Computed values

We ran DFT (r2SCAN) on orthorhombic Pt₃W₅ [Cmmm] and found that its bulk modulus is 319 GPa.
When monoclinic TiCoAs₂O₆ [C2/c] is calculated with r2SCAN+U, the bulk modulus is 59 GPa.
When orthorhombic magnesium orthotitanate [Ima2] is calculated with DFT (r2SCAN), the bulk modulus is 148 GPa. Experiment gives Mg2TiO4 (cubic inverse spinel, Fd-3m) a bulk modulus of 148 GPa (powder, 300 K, high-pressure XRD).
When rhombohedral Y₄As₃ [R-3m] is calculated with r2SCAN+D4, the bulk modulus is 66 GPa.
We ran DFT (r2SCAN) on triclinic WTe₇S₈O₃₂ [P1] and found that its bulk modulus is 24 GPa.
We ran r2SCAN+U on Mn21O40 [P1] and found that its bulk modulus is 115 GPa.
We ran DFT (r2SCAN) on Na2Zn3SnAs4 [Cm] and found that its bulk modulus is 41 GPa.
When monoclinic Bi₄Rb₂Se₇ [P2₁/m] is calculated with DFT (r2SCAN), the bulk modulus is 29 GPa.
We ran DFT (r2SCAN) on monoclinic ordered Sc₀.₁₂₅In₀.₈₇₅N [Cm] and found that its bulk modulus is 141 GPa.
When triclinic V₂NiTe₂O₁₀ [P-1] is calculated with r2SCAN+U, the bulk modulus is 68 GPa.
We ran DFT (r2SCAN) on Fe2P-type Pt₂Ge and found that its bulk modulus is 191 GPa.
When tetragonal ZnEu₂Na [P4/mmm] is calculated with r2SCAN+rVV10, the bulk modulus is 18 GPa.
We ran r2SCAN+rVV10 on cubic PdNbTi₂ [Fm-3m] and found that its bulk modulus is 160 GPa.
We ran DFT (r2SCAN) on Na2AgIn2 [R-3m] and found that its bulk modulus is 33 GPa.
When trigonal PtTe₅ [P-3m1] is calculated with r2SCAN+rVV10, the bulk modulus is 40 GPa.
When FeCo3 [Pm-3m] is calculated with DFT (r2SCAN), the bulk modulus is 202 GPa.
When rhombohedral Ir₂La₄Cl [R-3m] is calculated with r2SCAN+D4, the bulk modulus is 37 GPa.
When tetragonal Ga₂ZnGeN₄ [I-42m] is calculated with r2SCAN+rVV10, the bulk modulus is 196 GPa.
When tetragonal Pt₅ErSi [P4/mmm] is calculated with DFT (r2SCAN), the bulk modulus is 210 GPa.
We ran r2SCAN+rVV10 on monoclinic Sr₂CN₂Cl₂ [C2/m] and found that its bulk modulus is 49 GPa.
When orthorhombic HgPrCsSe₃ [Cmcm] is calculated with r2SCAN+rVV10, the bulk modulus is 26 GPa.
When monoclinic BeHg₂Te₃ [Cc] is calculated with DFT (r2SCAN), the bulk modulus is 45 GPa.
We ran DFT (r2SCAN) on orthorhombic OsPt₁₅Se₁₆ [Fmm2] and found that its bulk modulus is 94 GPa.
When C14 Os₂Tb is calculated with DFT (r2SCAN), the bulk modulus is 226 GPa.